Calculated properties

At the PET-OMAD-S (machine-learned potential) level, MoSiAs (space group P4/nmm) shows a volume of 15.1 Å³ per atom. At the GGA-PBEsol level, AlB3N4 (space group P-43m) shows a volume of 7.0 Å³ per atom. In experiments on unstrained Pt2Si (I4/mmm), the volume is 15.49 Å³/atom (diffraction). At the revPBE level, tetragonal diplatinum silicide (Pt₂Si) (space group No. 139) ((001) in-plane biaxial strain of +3%) shows a volume of 15.9 Å³ per atom. In experiments on LaS (Fm-3m), the volume is 25.08 Å³/atom (diffraction). At the MACE-MPA-0 (machine-learned potential) level, B1 lanthanum monosulphide shows a volume of 25.4 Å³ per atom. According to LDA, orthorhombic Co₄HfZrSi₄ (space group No. 65) has a volume of 12.7 Å³ per atom. In experiments on ZrN (Fm-3m) at ambient pressure, the volume is 11.99 Å³/atom (diffraction). At the optB88-vdW level, cubic zirconium(III) nitride (at 10 gigapascals) shows a volume of 11.7 Å³ per atom. Experimentally, BN (F-43m) has a volume of 5.91 Å³/atom (diffraction). At the r2SCAN+rVV10 level, hexagonal boron nitride (BN) (space group No. 187) shows a volume of 8.8 Å³ per atom. According to GGA-PBEsol, Ni3OsAl4 (space group Im-3m) has a volume of 12.3 Å³ per atom. When unstrained Au2S (Pn-3m) is measured, the volume is 21.09 Å³/atom (diffraction). According to r²SCAN, cubic digold sulfide (Au₂S) (space group No. 224) ((001) in-plane biaxial strain of -1%) has a volume of 24.4 Å³ per atom. At the GGA-PBEsol level, B2 IrAl shows a volume of 13.4 Å³ per atom. Experiment gives AlAs (F-43m) at ambient pressure a volume of 22.67 Å³/atom (diffraction). At the GGA-PBEsol level, zinc-blende aluminium arsenide (at 1 gigapascals) shows a volume of 22.6 Å³ per atom. At the GGA-PBEsol level, AlBAs2 (space group P-4m2) (+1% uniaxial strain along [100]) shows a volume of 18.1 Å³ per atom. According to PBE+D3, zinc-blende GaSb (space group F-43m) (+1.5% biaxial strain in the (110) plane) has a volume of 30.0 Å³ per atom. According to PET-OMat-S (machine-learned potential), orthorhombic WTiN (space group No. 31) has a volume of 12.2 Å³ per atom. At the LDA level, TiAgIrAl (space group F-43m) shows a volume of 14.6 Å³ per atom. In the lab, ScAu (Pm-3m) shows a volume of 19.14 Å³/atom (diffraction). At the optB88-vdW level, CsCl-type ScAu shows a volume of 19.5 Å³ per atom. According to LDA, monoclinic ScGa₃N₄ (space group No. 8) has a volume of 12.1 Å³ per atom. As measured, Ni2Si (P63/mmc) has a volume of 10.51 Å³/atom (diffraction). According to GGA-PBEsol, tetragonal dinickel silicide (Ni₂Si) (space group No. 139) has a volume of 12.1 Å³ per atom. Experiment gives ZrTe (P-6m2) a volume of 23.68 Å³/atom (diffraction). According to r²SCAN, hexagonal zirconium monotelluride (ZrTe) (space group No. 187) has a volume of 24.3 Å³ per atom. Measurements on AgGaO2 (Pna21) find a volume of 13.59 Å³/atom (293 K, diffraction). According to GGA-PBEsol, 2H-silver gallate has a volume of 11.9 Å³ per atom. At the LDA level, trigonal GaAlN₂ (space group No. 156) shows a volume of 10.7 Å³ per atom. According to r²SCAN, TiAl3-type InPd₃ (space group No. 139) has a volume of 16.0 Å³ per atom. Experimentally, unstrained FeAs2 (Pnnm) has a volume of 15.19 Å³/atom (diffraction). According to r²SCAN, orthorhombic iron diarsenide (FeAs₂) (space group No. 58) (-3% [100] uniaxial strain) has a volume of 14.8 Å³ per atom. Experimentally, LaH2 (Fm-3m) has a volume of 15.17 Å³/atom (diffraction). According to r²SCAN, cubic lanthanum dihydride has a volume of 15.2 Å³ per atom.